Relaxed structures from a DFT study of interstitial Au in LiTaO3 (R3c)

They can include metastable forms and reference structures, such as a clean host or a free molecule. Learned potentials proposed many of the starting structures, and made any amorphous part.

A periodic cell (AuLi16O48Ta16, charge +3), relaxed in r2SCAN with forces of up to 0.36 eV/Å left:
81
Lattice="5.1374 -8.8982 0 -5.1374 -8.8982 0 -5.1374 -2.9661 -9.201" pbc="T T T"
Li -5.16 -11.885 -9.175
Li -0.029 -11.854 -9.182
Li -2.568 -7.389 -9.179
Li -7.664 -7.478 -9.136
Ta -7.734 -10.401 -8.681
Ta -5.166 -14.882 -8.41
Ta -2.556 -10.302 -8.448
Ta -5.092 -5.952 -8.409
O -4.127 -19.509 -7.459
O -1.639 -15.055 -7.453
O -4.474 -13.315 -7.521
O -1.533 -11.658 -7.471
O -6.68 -11.632 -7.517
O -4.161 -10.574 -7.505
O -7.124 -8.876 -7.518
O -1.86 -8.814 -7.452
O -4.192 -16.18 -7.388
O -6.805 -15.013 -7.433
O -4.127 -7.285 -7.449
O -4.466 -4.429 -7.418
Li -7.665 -13.294 -6.963
Li -5.152 -8.931 -6.957
Li -2.559 -13.332 -6.853
Li 0.053 -8.943 -6.79
Li -7.403 -10.313 -6.299
Ta -2.533 -16.269 -6.199
Ta -5.072 -11.918 -6.22
Ta -0.076 -11.849 -6.205
Ta -2.511 -7.431 -6.158
O -5.62 -10.278 -5.359
O -3.509 -17.762 -5.156
O -3.213 -14.804 -5.171
O -0.988 -13.183 -5.182
O -6.157 -13.129 -5.176
O -3.447 -12.101 -5.223
O -6.087 -7.659 -5.171
O -3.244 -5.882 -5.183
O -3.448 -3.059 -5.17
O -0.587 -10.34 -5.116
O -3.497 -8.729 -5.122
O -0.913 -7.618 -5.129
Li -0.053 -14.842 -4.569
Li -2.544 -10.433 -4.562
Li 0.041 -5.942 -4.542
Au 2.474 -10.415 -4.129
Ta -2.579 -13.347 -3.874
Ta -5.027 -8.899 -3.919
Ta -2.595 -4.599 -3.902
Ta -0.111 -8.894 -3.723
O -1.712 -18.039 -2.887
O -1.565 -14.663 -2.895
O -4.224 -13.544 -2.89
O 0.916 -13.536 -2.902
O -1.953 -11.799 -2.892
O -4.199 -10.259 -2.878
O -1.762 -9.066 -2.867
O -4.53 -7.379 -2.904
O 0.659 -7.347 -2.898
O -1.561 -5.767 -2.878
O -1.975 -2.904 -2.859
O 0.734 -10.105 -2.474
Li -2.571 -16.29 -2.306
Li -2.619 -7.386 -2.341
Li -0.069 -11.899 -2.202
Li -0.019 -2.966 -2.24
Ta -0.046 -14.817 -1.581
Ta -2.592 -10.442 -1.55
Ta 0.043 -5.902 -1.554
Ta 2.502 -10.395 -1.305
O -3.482 -6.123 -0.661
O -1 -16.157 -0.605
O -0.65 -13.295 -0.579
O -3.604 -11.728 -0.564
O -3.283 -8.874 -0.619
O -0.982 -7.269 -0.641
O 1.678 -6.11 -0.576
O -0.635 -4.406 -0.571
O 1.594 -11.79 -0.466
O -1.003 -10.631 -0.518
O 1.932 -8.835 -0.466
O -0.943 -1.678 -0.493

A periodic cell (AuLi16O48Ta16, charge +3, atomic moments summing to 1.9 μB), relaxed in r2SCAN with forces of up to 0.35 eV/Å left:
81
Lattice="5.1374 -8.8982 0 -5.1374 -8.8982 0 -5.1374 -2.9661 -9.201" pbc="T T T"
Li -0.009 -11.84 -9.153
Li -7.68 -7.45 -9.161
Li -2.576 -7.428 -9.181
Li -5.187 -11.893 -9.148
Ta -7.718 -10.397 -8.707
Ta -5.187 -14.885 -8.422
Ta -2.587 -10.34 -8.419
Ta -5.098 -5.964 -8.423
O -4.142 -19.542 -7.491
O -1.642 -15.069 -7.481
O -6.831 -15.032 -7.45
O -4.521 -13.318 -7.485
O -1.557 -11.696 -7.484
O -6.699 -11.641 -7.515
O -7.137 -8.906 -7.502
O -1.892 -8.842 -7.453
O -4.19 -16.17 -7.431
O -4.195 -10.558 -7.421
O -4.144 -7.308 -7.449
O -4.472 -4.453 -7.437
Li -7.697 -13.3 -6.965
Li -2.572 -13.356 -6.854
Li 0.039 -8.953 -6.875
Li -5.197 -8.924 -6.893
Li -7.657 -10.403 -6.33
Ta -2.544 -16.281 -6.205
Ta -5.112 -11.943 -6.208
Ta -0.062 -11.877 -6.203
Ta -2.582 -7.433 -6.166
O -3.575 -17.687 -5.221
O -3.219 -14.791 -5.199
O -6.165 -13.159 -5.159
O -1.013 -13.2 -5.196
O -3.497 -12.086 -5.192
O -5.845 -10.34 -5.232
O -0.602 -10.348 -5.167
O -3.564 -8.769 -5.159
O -6.095 -7.675 -5.162
O -3.469 -3.16 -5.213
O -0.942 -7.612 -5.145
O -3.244 -5.922 -5.145
Li -0.05 -14.837 -4.566
Li -2.559 -10.436 -4.574
Li 0.023 -5.922 -4.552
Au 2.551 -10.394 -4.115
Ta -2.576 -13.365 -3.884
Ta -5.045 -8.873 -3.852
Ta -2.595 -4.576 -3.859
Ta -0.101 -8.842 -3.85
O -1.566 -14.684 -2.898
O -4.221 -13.575 -2.894
O 0.9 -13.547 -2.893
O -1.938 -11.827 -2.899
O -4.16 -10.262 -2.896
O -1.679 -9.115 -2.879
O -4.486 -7.369 -2.884
O 0.67 -7.377 -2.902
O -1.561 -5.805 -2.885
O -1.597 -17.977 -2.734
O 0.924 -10.199 -2.727
O -1.931 -3.004 -2.739
Li -2.575 -7.419 -2.359
Li 2.56 -7.399 -2.25
Li -0.033 -11.895 -2.247
Li 0.01 -2.996 -2.249
Ta -0.062 -14.821 -1.568
Ta -2.575 -10.458 -1.568
Ta 0.042 -5.913 -1.565
Ta 2.555 -10.397 -1.303
O -0.984 -7.293 -0.653
O -1.018 -16.147 -0.578
O -0.667 -13.298 -0.578
O -3.586 -11.741 -0.573
O -0.954 -10.618 -0.568
O -3.262 -8.881 -0.644
O -3.495 -6.115 -0.645
O 1.658 -6.146 -0.568
O -0.631 -4.419 -0.58
O 1.577 -11.753 -0.47
O 1.872 -8.867 -0.468
O -0.917 -1.669 -0.467

A periodic cell (AuLi16O48Ta16, charge +1), relaxed in r2SCAN with forces of up to 0.23 eV/Å left:
81
Lattice="5.1374 -8.8982 0 -5.1374 -8.8982 0 -5.1374 -2.9661 -9.201" pbc="T T T"
Li -5.13 -3.018 -9.19
Li -5.163 -11.936 -8.718
Ta -5.144 -14.876 -8.519
Ta -7.697 -10.454 -8.502
Ta -2.6 -10.46 -8.499
Ta -5.14 -5.993 -8.522
O -6.804 -15.097 -7.568
O -1.576 -11.777 -7.554
O -7.045 -8.905 -7.564
O -1.955 -8.923 -7.551
O -4.207 -19.569 -7.549
O -4.132 -16.19 -7.547
O -1.647 -15.084 -7.541
O -4.528 -13.36 -7.491
O -6.702 -11.75 -7.493
O -4.23 -10.667 -7.494
O -4.162 -7.329 -7.542
O -4.497 -4.462 -7.548
Li -5.139 -17.858 -7.118
Li -2.596 -13.393 -6.925
Li -5.148 -8.972 -6.858
Li -2.569 -4.514 -6.915
Ta -2.539 -16.366 -6.252
Ta -0.001 -11.956 -6.232
Ta -2.62 -7.468 -6.248
Ta -5.137 -11.926 -6.117
O -3.568 -17.711 -5.31
O -1.025 -13.288 -5.278
O -0.691 -10.371 -5.324
O -0.928 -7.607 -5.28
O -3.212 -5.931 -5.278
O -3.477 -3.239 -5.272
O -3.237 -14.872 -5.238
O -6.123 -13.28 -5.198
O -3.487 -12.145 -5.23
O -5.799 -10.398 -5.194
O -3.568 -8.784 -5.226
O -6.065 -7.681 -5.241
Li -2.622 -10.456 -4.575
Li -5.098 -6.03 -4.586
Li 0.008 -5.976 -4.569
Li -2.567 -1.518 -4.591
Ta -0.033 -8.898 -4.129
Ta -2.582 -13.492 -3.934
Ta -5.147 -8.942 -3.872
Ta -2.533 -4.53 -3.924
O 0.996 -13.848 -2.961
O -4.236 -13.667 -2.955
O -2.182 -11.866 -2.96
O 1.097 -10.043 -2.957
O -1.63 -18.03 -2.891
O -1.569 -14.748 -2.911
Au -0.004 -11.926 -2.944
O -4.147 -10.244 -2.901
O -1.57 -9.187 -2.918
O -4.493 -7.453 -2.897
O 0.588 -7.453 -2.94
O -1.569 -5.845 -2.924
O -1.955 -2.973 -2.929
Li -5.106 -11.928 -2.33
Li -2.581 -7.471 -2.321
Li 2.538 -7.48 -2.32
Ta 2.595 -10.451 -1.584
Ta -2.579 -10.421 -1.578
Li 0.019 -8.931 -1.58
Ta -0.001 -5.984 -1.61
Ta -0.018 -14.931 -1.545
O -0.654 -4.454 -0.65
O -1.024 -16.258 -0.618
O -0.652 -13.41 -0.567
O -3.558 -11.761 -0.613
O 1.613 -11.732 -0.563
O -0.915 -10.504 -0.572
O -3.233 -8.892 -0.639
O 1.812 -8.922 -0.63
O -0.953 -7.401 -0.644
O -3.492 -6.206 -0.607
O 1.637 -6.208 -0.638
O -0.907 -1.725 -0.628
Li -2.583 -4.511 -0.001
Li 2.572 -4.524 -0.001

A periodic cell (AuLi16O48Ta16, charge +2, atomic moments summing to 0.9 μB), relaxed in r2SCAN with forces of up to 0.43 eV/Å left:
81
Lattice="5.1374 -8.8982 0 -5.1374 -8.8982 0 -5.1374 -2.9661 -9.201" pbc="T T T"
Li -5.102 -3.022 -9.178
Li -5.163 -11.952 -8.717
Ta -5.148 -14.877 -8.52
Ta -7.698 -10.454 -8.496
Ta -2.603 -10.454 -8.485
Ta -5.145 -5.997 -8.52
O -4.214 -19.567 -7.56
O -6.82 -15.099 -7.595
O -7.052 -8.903 -7.559
O -4.168 -7.344 -7.56
O -4.502 -4.46 -7.557
O -4.123 -16.177 -7.541
O -1.637 -15.081 -7.533
O -4.528 -13.365 -7.481
O -1.596 -11.782 -7.531
O -6.7 -11.749 -7.488
O -4.232 -10.669 -7.479
O -1.941 -8.926 -7.545
Li -5.121 -17.849 -7.134
Li -7.71 -13.403 -6.97
Li -2.598 -13.416 -6.899
Li -5.167 -8.982 -6.872
Ta -2.638 -7.471 -6.28
Ta -2.54 -16.371 -6.241
Ta -0.02 -11.955 -6.241
Ta -5.121 -11.921 -6.118
O -3.579 -17.693 -5.281
O -0.668 -10.372 -5.287
O -0.939 -7.563 -5.306
O -3.227 -5.934 -5.3
O -3.502 -3.239 -5.256
O -3.196 -14.852 -5.233
O -6.126 -13.287 -5.191
O -1.011 -13.255 -5.235
O -3.492 -12.131 -5.182
O -5.808 -10.414 -5.191
O -3.574 -8.783 -5.234
O -6.062 -7.703 -5.228
Li -5.093 -14.857 -4.587
Li -2.587 -10.46 -4.569
Li -5.131 -6.02 -4.599
Li -2.571 -1.513 -4.61
Ta -0.089 -8.832 -4.149
Ta -2.518 -4.575 -3.978
Ta -2.581 -13.482 -3.906
Ta -5.128 -8.965 -3.888
O 0.87 -13.892 -3.051
O 0.572 -7.407 -2.955
O -1.645 -18.074 -2.913
O -1.603 -14.758 -2.885
O -4.228 -13.615 -2.932
O -1.913 -11.896 -2.943
Au 0.307 -11.933 -2.871
O -4.101 -10.303 -2.947
O 0.974 -9.998 -2.886
O -1.597 -9.166 -2.939
O -4.502 -7.499 -2.871
O -1.6 -5.831 -2.906
O -2.065 -2.987 -2.93
Li -2.597 -7.481 -2.288
Li 2.518 -7.484 -2.348
Li -0.001 -3.027 -2.321
Ta -2.578 -10.437 -1.592
Ta 2.619 -10.4 -1.557
Li -0.022 -8.895 -1.579
Ta -0.003 -5.972 -1.589
Ta -0.041 -14.971 -1.538
O -0.672 -4.436 -0.659
O -1.04 -16.292 -0.611
O -0.63 -13.423 -0.575
O -3.566 -11.768 -0.641
O 1.609 -11.726 -0.585
O -0.907 -10.524 -0.595
O -3.199 -8.911 -0.639
O 1.799 -8.912 -0.616
O -0.95 -7.383 -0.64
O -3.498 -6.218 -0.624
O 1.628 -6.204 -0.622
O -0.896 -1.71 -0.631
Li -2.554 -13.411 -0.037
Li -2.596 -4.518 -0.011

A periodic cell (AuLi16O48Ta16, charge +4, atomic moments summing to 0.9 μB), relaxed in r2SCAN with forces of up to 0.38 eV/Å left:
81
Lattice="5.1374 -8.8982 0 -5.1374 -8.8982 0 -5.1374 -2.9661 -9.201" pbc="T T T"
Li -5.103 -20.692 -9.151
Li -5.172 -11.88 -9.162
Li -7.65 -7.454 -9.152
Ta -7.694 -10.386 -8.707
Ta -5.172 -14.881 -8.432
Ta -2.581 -10.325 -8.415
Ta -5.069 -5.921 -8.41
O -4.138 -19.531 -7.503
O -6.818 -15.011 -7.45
O -1.613 -15.038 -7.478
O -4.521 -13.305 -7.471
O -1.547 -11.678 -7.46
O -6.694 -11.613 -7.494
O -7.128 -8.876 -7.515
O -4.17 -16.143 -7.43
O -4.19 -10.541 -7.397
O -1.879 -8.829 -7.449
O -4.125 -7.289 -7.448
O -4.43 -4.435 -7.389
Li -5.199 -8.887 -7.021
Li -5.074 -17.832 -6.947
Li -7.662 -13.278 -6.932
Li -2.56 -13.345 -6.835
Li -7.725 -10.315 -6.323
Ta -2.516 -16.253 -6.208
Ta -5.104 -11.952 -6.217
Ta -0.065 -11.842 -6.206
Ta -2.567 -7.397 -6.194
O -3.56 -17.657 -5.24
O -3.189 -14.765 -5.203
O -6.168 -13.153 -5.157
O -0.986 -13.164 -5.177
O -3.505 -12.071 -5.177
O -5.938 -10.366 -5.155
O -0.585 -10.319 -5.173
O -3.528 -8.773 -5.17
O -6.067 -7.671 -5.168
O -3.236 -5.895 -5.152
O -0.925 -7.563 -5.144
O -3.414 -3.027 -5.141
Li -5.081 -14.773 -4.573
Li -0.043 -14.812 -4.573
Li -2.523 -10.439 -4.574
Au 2.606 -10.414 -4.087
Ta -2.558 -13.351 -3.878
Ta -4.972 -8.853 -3.896
Ta -0.084 -8.778 -3.897
Ta -2.569 -4.598 -3.837
O -1.553 -14.674 -2.894
O -4.206 -13.569 -2.89
O 0.914 -13.551 -2.891
O -1.919 -11.815 -2.897
O -4.129 -10.238 -2.896
O -1.615 -9.115 -2.872
O -4.488 -7.378 -2.867
O 0.701 -7.375 -2.884
O -1.547 -5.822 -2.873
O -1.634 -18.044 -2.827
O 1.048 -10.237 -2.835
O -1.891 -3.048 -2.669
Li -2.554 -16.3 -2.276
Li -5.075 -11.881 -2.262
Li -0.009 -11.885 -2.304
Li -2.556 -7.436 -2.328
Ta -0.053 -14.813 -1.558
Ta -2.542 -10.444 -1.568
Ta 0.062 -5.893 -1.554
Ta 2.591 -10.404 -1.258
O -3.227 -8.861 -0.656
O -1.019 -16.146 -0.58
O -0.662 -13.292 -0.565
O -3.559 -11.713 -0.559
O -0.907 -10.605 -0.583
O -0.96 -7.274 -0.638
O -3.488 -6.108 -0.642
O -0.596 -4.4 -0.563
O 1.602 -11.752 -0.454
O 1.888 -8.864 -0.469
O 1.668 -6.134 -0.544
O -0.873 -1.619 -0.45
Li -2.571 -13.345 -0.014

A periodic cell (AuLi16O48Ta16, charge +5), relaxed in r2SCAN with forces of up to 0.10 eV/Å left:
81
Lattice="5.1374 -8.8982 0 -5.1374 -8.8982 0 -5.1374 -2.9661 -9.201" pbc="T T T"
Li -5.103 -20.683 -9.176
Li -5.209 -11.879 -9.157
Li -7.641 -7.478 -9.159
Ta -7.702 -10.39 -8.708
Ta -5.156 -14.908 -8.418
Ta -2.601 -10.321 -8.424
Ta -5.046 -5.914 -8.419
O -4.134 -19.534 -7.499
O -4.511 -13.318 -7.458
O -1.556 -11.672 -7.454
O -6.679 -11.615 -7.506
O -7.134 -8.88 -7.506
O -4.12 -7.291 -7.452
O -4.173 -16.169 -7.374
O -6.806 -15.016 -7.446
O -1.599 -15.047 -7.448
O -4.191 -10.537 -7.377
O -1.876 -8.834 -7.45
O -4.432 -4.433 -7.378
Li -5.201 -8.892 -7.12
Li -5.09 -17.86 -7.005
Li -7.647 -13.278 -7.016
Li -2.56 -13.344 -6.811
Li -7.69 -10.339 -6.329
Ta -2.475 -16.254 -6.21
Ta -5.113 -11.959 -6.216
Ta -0.076 -11.827 -6.212
Ta -2.556 -7.42 -6.227
O -3.18 -14.8 -5.18
O -6.184 -13.161 -5.172
O -0.989 -13.153 -5.177
O -3.513 -12.083 -5.173
O -0.577 -10.299 -5.17
O -3.502 -8.774 -5.157
O -6.046 -7.67 -5.157
O -0.904 -7.564 -5.158
O -3.258 -5.913 -5.163
O -3.431 -17.797 -5.121
O -5.972 -10.363 -5.125
O -3.409 -2.993 -5.117
Li -5.073 -14.763 -4.584
Li -0.074 -14.815 -4.567
Li -2.52 -10.463 -4.574
Au 2.579 -10.388 -4.057
Ta -2.559 -13.35 -3.873
Ta -4.949 -8.855 -3.898
Ta -0.112 -8.768 -3.886
Ta -2.606 -4.63 -3.896
O -1.547 -14.667 -2.892
O -4.205 -13.559 -2.888
O 0.921 -13.544 -2.883
O -1.918 -11.81 -2.896
O -4.126 -10.237 -2.884
O -1.622 -9.099 -2.856
O -4.483 -7.383 -2.861
O 0.685 -7.365 -2.885
O -1.56 -5.772 -2.867
O -1.654 -18.035 -2.817
O 1.042 -10.232 -2.811
O -1.921 -2.894 -2.819
Li -2.566 -16.272 -2.305
Li -5.077 -11.864 -2.296
Li -0.017 -11.902 -2.296
Li -2.561 -7.412 -2.309
Ta -0.056 -14.822 -1.559
Ta -2.528 -10.449 -1.561
Ta 0.051 -5.876 -1.56
Ta 2.577 -10.385 -1.225
O -1.038 -16.152 -0.584
O -0.897 -10.624 -0.573
O -3.222 -8.872 -0.646
O -0.969 -7.255 -0.641
O -3.494 -6.115 -0.639
O -0.61 -4.373 -0.572
O -0.647 -13.303 -0.549
O -3.553 -11.712 -0.549
O 1.652 -6.126 -0.536
O 1.631 -11.774 -0.44
O 1.854 -8.867 -0.442
O -0.881 -1.613 -0.442
Li -2.558 -13.343 -0.046

A periodic cell (AuLi16O48Ta16, charge +4, atomic moments summing to 0.9 μB), relaxed in r2SCAN with forces of up to 0.12 eV/Å left:
81
Lattice="5.1374 -8.8982 0 -5.1374 -8.8982 0 -5.1374 -2.9661 -9.201" pbc="T T T"
Li -5.116 -20.716 -9.169
Li -5.187 -11.85 -9.188
Li -7.692 -7.468 -9.178
Ta -5.062 -14.805 -8.524
Ta -2.595 -10.439 -8.52
Ta -5.205 -5.874 -8.53
Ta -7.723 -10.387 -8.325
O -6.811 -14.93 -7.583
O -4.239 -7.331 -7.56
O -4.18 -16.127 -7.462
O -1.676 -15.038 -7.504
O -4.471 -13.287 -7.497
O -1.581 -11.716 -7.505
O -4.184 -10.574 -7.47
O -1.852 -8.869 -7.537
O -4.531 -4.429 -7.481
O -4.245 -19.494 -7.439
O -6.703 -11.698 -7.414
O -7.087 -8.844 -7.425
Li -5.083 -17.816 -6.903
Li -7.742 -13.279 -6.907
Li -5.216 -8.953 -6.938
Li -2.563 -13.353 -6.844
Ta -2.597 -7.369 -6.656
Ta -2.567 -16.243 -6.168
Ta -5.083 -11.929 -6.174
Ta -0.1 -11.869 -6.174
O -3.265 -5.842 -5.338
O -3.627 -17.608 -5.21
O -3.235 -14.759 -5.187
O -6.131 -13.17 -5.154
O -1.031 -13.194 -5.181
O -3.482 -12.059 -5.16
O -5.748 -10.311 -5.217
O -0.669 -10.33 -5.176
O -3.493 -8.666 -5.158
O -1.04 -7.534 -5.155
O -3.516 -3.148 -5.205
O -6.092 -7.613 -5.146
Li -7.716 -10.35 -4.881
Li -0.056 -14.792 -4.62
Li -5.104 -14.786 -4.55
Li -2.572 -10.415 -4.534
Ta -5.27 -8.996 -3.889
Ta 0.109 -8.967 -3.863
Au -2.604 -7.378 -3.913
Ta -2.62 -4.285 -3.919
Ta -2.583 -13.357 -3.845
O -1.695 -17.97 -2.869
O -1.557 -14.655 -2.858
O -4.233 -13.597 -2.874
O 0.943 -13.57 -2.906
O 1.005 -10.28 -2.88
O -4.143 -10.172 -2.883
O -1.623 -9.122 -2.865
O -4.381 -7.386 -2.918
O 0.588 -7.394 -2.885
O -1.682 -5.85 -2.914
O -1.89 -2.9 -2.885
O -1.969 -11.848 -2.829
Li -5.105 -11.894 -2.296
Li -0.055 -11.886 -2.284
Li 2.552 -7.364 -2.284
Ta 2.561 -10.381 -1.557
Li -2.555 -7.424 -1.618
Ta 0.017 -14.811 -1.539
Ta -2.593 -10.376 -1.525
Ta -0.011 -5.958 -1.531
Li -2.566 -13.338 -0.739
O -1.012 -16.158 -0.629
O -0.62 -13.289 -0.606
O -3.608 -11.708 -0.601
O 1.598 -11.727 -0.588
O -0.912 -10.588 -0.609
O 1.89 -8.865 -0.59
O 1.63 -6.152 -0.6
O -0.682 -4.394 -0.645
O -0.932 -1.648 -0.591
O -3.189 -8.854 -0.52
O -1.029 -7.233 -0.523
O -3.512 -6.17 -0.528

A periodic cell (AuLi16O48Ta16, charge +3), relaxed in r2SCAN with forces of up to 0.46 eV/Å left:
81
Lattice="5.1374 -8.8982 0 -5.1374 -8.8982 0 -5.1374 -2.9661 -9.201" pbc="T T T"
Li -5.119 -20.667 -9.159
Li -5.122 -11.789 -9.198
Ta -5.179 -14.761 -8.589
Ta -5.162 -5.809 -8.552
Ta -7.698 -10.39 -8.544
Ta -2.551 -10.392 -8.434
O -4.254 -16.199 -7.625
O -6.787 -15.047 -7.588
O -1.686 -14.974 -7.566
O -7.079 -8.809 -7.604
O -4.179 -19.481 -7.532
O -4.493 -13.298 -7.535
O -6.672 -11.672 -7.546
O -1.535 -11.665 -7.479
O -4.193 -10.542 -7.503
O -1.86 -8.825 -7.508
O -4.461 -4.347 -7.517
O -4.266 -7.096 -7.241
Li -5.202 -8.919 -7.037
Li -7.673 -13.343 -6.917
Li -2.542 -13.284 -6.864
Li 0.028 -8.981 -6.916
Ta -2.746 -16.264 -6.47
Ta -2.411 -7.487 -6.26
Ta -5.108 -11.885 -6.224
Ta 0.068 -11.83 -6.17
O -3.456 -12.069 -5.255
O -5.773 -10.304 -5.25
O -2.979 -5.695 -5.321
O -3.575 -17.551 -5.243
O -3.186 -14.797 -5.247
O -0.954 -13.176 -5.225
O -6.085 -13.127 -5.186
O -0.596 -10.279 -5.231
O -3.505 -8.724 -5.202
O -6.295 -7.689 -5.2
O -0.886 -7.544 -5.172
Au -4.833 -6.376 -5.204
O -3.458 -3.093 -5.166
Li -2.583 -19.192 -4.743
Li -5.116 -14.751 -4.56
Li -2.499 -10.4 -4.631
Li -2.584 -16.287 -3.883
Ta -2.556 -13.324 -3.913
Ta -5.135 -9.037 -3.926
Ta 0.005 -8.882 -3.878
Ta -2.496 -4.32 -3.824
O -4.52 -7.254 -3.164
O -1.64 -17.879 -2.913
O -1.665 -14.72 -2.9
O -4.184 -13.537 -2.931
O 1.002 -13.484 -2.899
O -1.924 -11.788 -2.943
O -4.155 -10.235 -2.888
O 1.038 -10.182 -2.916
O -1.637 -9.073 -2.927
O 0.766 -7.357 -2.92
O -1.526 -5.705 -2.896
O -1.815 -2.824 -2.875
Li 0.011 -11.842 -2.373
Li -5.078 -11.897 -2.272
Li -2.543 -7.343 -2.344
Li 2.607 -7.327 -1.827
Ta -0.007 -14.79 -1.656
Ta -2.552 -10.355 -1.603
Ta 2.563 -10.326 -1.596
Ta 0.038 -5.921 -1.594
O -0.628 -13.233 -0.739
O -3.221 -8.83 -0.662
O -3.505 -6.173 -0.704
O -0.983 -16.093 -0.615
O -3.546 -11.675 -0.59
O 1.598 -11.656 -0.632
O -0.901 -10.522 -0.644
O 1.958 -8.796 -0.587
O -0.977 -7.235 -0.647
O 1.667 -6.112 -0.572
O -0.552 -4.375 -0.59
O -0.908 -1.606 -0.591
Li -2.521 -13.327 -0.301
Li -2.539 -4.471 -0.268

A periodic cell (AuLi16O48Ta16, charge +3, atomic moments summing to 1.8 μB), relaxed in r2SCAN with forces of up to 0.43 eV/Å left:
81
Lattice="5.1374 -8.8982 0 -5.1374 -8.8982 0 -5.1374 -2.9661 -9.201" pbc="T T T"
Li -5.115 -20.71 -9.183
Ta -5.14 -14.743 -8.604
Ta -5.123 -5.88 -8.551
Ta -7.678 -10.394 -8.55
Ta -2.54 -10.393 -8.416
O -4.242 -16.179 -7.621
O -6.766 -14.986 -7.602
O -1.647 -15.004 -7.556
O -7.069 -8.822 -7.601
O -4.17 -19.504 -7.518
O -4.467 -13.281 -7.545
O -6.655 -11.675 -7.537
O -1.54 -11.696 -7.464
O -4.175 -10.523 -7.47
O -1.853 -8.835 -7.482
O -4.11 -7.186 -7.543
O -4.471 -4.396 -7.502
Li -5.135 -8.865 -6.98
Li -7.672 -13.301 -6.914
Li -2.544 -13.315 -6.886
Li 0.032 -8.956 -6.898
Ta -2.724 -16.286 -6.458
Ta -2.416 -7.383 -6.325
Ta -5.091 -11.886 -6.219
Ta 0.084 -11.819 -6.196
O -3.613 -17.571 -5.265
O -3.413 -12.074 -5.262
O -2.945 -5.68 -5.34
O -3.175 -14.803 -5.243
O -0.89 -13.244 -5.181
O -6.046 -13.113 -5.163
O -5.772 -10.322 -5.233
O -0.62 -10.324 -5.217
O -3.679 -8.495 -5.249
O -6.32 -7.723 -5.193
O -0.915 -7.579 -5.202
O -3.458 -3.112 -5.177
Au -4.899 -6.261 -5.116
Li -2.603 -19.222 -4.721
Li -5.129 -14.78 -4.561
Li -2.507 -10.392 -4.596
Li -2.623 -16.272 -3.879
Ta -2.577 -13.328 -3.893
Ta -5.202 -9.027 -3.927
Ta -0.003 -8.886 -3.887
Ta -2.49 -4.342 -3.827
O -4.528 -7.281 -3.065
O -1.911 -11.789 -2.957
O -1.661 -9.068 -2.96
O -1.676 -17.854 -2.893
O -1.66 -14.72 -2.887
O -4.189 -13.54 -2.926
O 1.018 -13.492 -2.856
O -4.129 -10.198 -2.946
O 1.035 -10.173 -2.919
O 0.755 -7.358 -2.939
O -1.522 -5.727 -2.918
O -1.83 -2.812 -2.908
Li 0.02 -11.832 -2.401
Li -2.565 -7.351 -2.364
Li -5.086 -11.873 -2.267
Li 2.609 -7.359 -1.815
Ta -0.026 -14.762 -1.608
Ta -2.542 -10.354 -1.616
Ta 2.581 -10.334 -1.583
Ta 0.039 -5.925 -1.587
O -0.668 -13.221 -0.703
O -3.562 -11.663 -0.664
O -0.885 -10.51 -0.663
O -3.216 -8.837 -0.655
O -0.985 -7.247 -0.652
O -3.52 -6.169 -0.667
O -0.983 -16.099 -0.59
O 1.6 -11.675 -0.64
O 1.964 -8.81 -0.569
O 1.657 -6.134 -0.572
O -0.599 -4.376 -0.648
O -0.902 -1.623 -0.621
Li -2.54 -4.476 -0.268
Li -2.582 -13.311 -0.132
Li 0.031 -8.83 -0.005

A periodic cell (AuLi16O48Ta16, charge +1), relaxed in r2SCAN with forces of up to 0.35 eV/Å left:
81
Lattice="5.1374 -8.8982 0 -5.1374 -8.8982 0 -5.1374 -2.9661 -9.201" pbc="T T T"
Li -2.559 -16.297 -9.195
Ta -5.152 -6.01 -8.771
Ta -5.04 -14.781 -8.524
Ta -7.682 -10.351 -8.542
Ta -2.528 -10.354 -8.498
O -6.386 -11.521 -7.663
O -4.062 -16.129 -7.562
O -1.574 -15.074 -7.574
O -1.897 -8.801 -7.559
O -4.108 -7.155 -7.559
O -4.202 -19.428 -7.546
O -6.663 -15.101 -7.548
O -4.414 -13.28 -7.518
Au -7.793 -13.055 -7.538
O -1.543 -11.66 -7.523
O -4.113 -10.523 -7.486
O -7.022 -8.855 -7.538
O -4.726 -4.471 -7.547
Li -5.12 -17.736 -6.96
Li -2.479 -13.344 -6.947
Li -5.09 -8.886 -6.925
Ta -2.535 -16.309 -6.233
Ta -5.018 -11.832 -6.166
Ta 0.051 -11.806 -6.208
Ta -2.523 -7.387 -6.217
Li -5.13 -5.908 -6.207
O -3.526 -17.629 -5.258
O -3.146 -14.761 -5.263
O -0.644 -10.307 -5.255
O -3.53 -8.702 -5.26
O -5.974 -7.511 -5.272
O -0.892 -13.238 -5.245
O -6.055 -13.117 -5.195
O -3.38 -12.03 -5.232
O -5.728 -10.298 -5.248
O -0.883 -7.586 -5.247
O -3.295 -5.887 -5.232
O -3.519 -3.075 -5.122
Li -5.084 -14.784 -4.636
Li -7.632 -10.349 -4.588
Li -2.532 -10.335 -4.618
Li 0.08 -14.795 -4.139
Ta 0.043 -8.886 -3.952
Ta -2.488 -13.342 -3.917
Ta -5.087 -8.852 -3.927
Ta -2.53 -4.424 -3.94
O -1.614 -17.97 -2.984
O -4.144 -13.544 -2.973
O -1.858 -11.795 -2.961
O -4.079 -10.183 -2.986
O -1.599 -9.085 -2.971
O 0.714 -7.361 -2.972
O -1.508 -5.762 -3.013
O -1.897 -2.9 -2.953
O -1.492 -14.643 -2.913
O 0.989 -13.561 -2.901
O 1.03 -10.192 -2.949
O -4.464 -7.343 -2.919
Li -5.092 -11.837 -2.55
Li -2.494 -16.286 -2.286
Li 0.06 -11.862 -2.329
Li -2.522 -7.387 -2.329
Ta -2.5 -10.343 -1.663
Ta 2.585 -10.34 -1.657
Ta 0.058 -5.973 -1.686
Ta 0.052 -14.8 -1.532
O -3.536 -11.711 -0.727
O 1.622 -11.672 -0.655
O -0.871 -10.552 -0.655
O -3.192 -8.786 -0.746
O 1.973 -8.816 -0.657
O -0.99 -7.227 -0.715
O 1.668 -6.113 -0.653
O -0.686 -4.426 -0.725
O -0.879 -1.651 -0.711
O -0.948 -16.137 -0.623
O -0.597 -13.264 -0.632
O -3.43 -6.091 -0.604
Li -2.495 -13.345 0.001
Li -5.143 -8.881 -0.046
Li 0.053 -8.829 -0.028
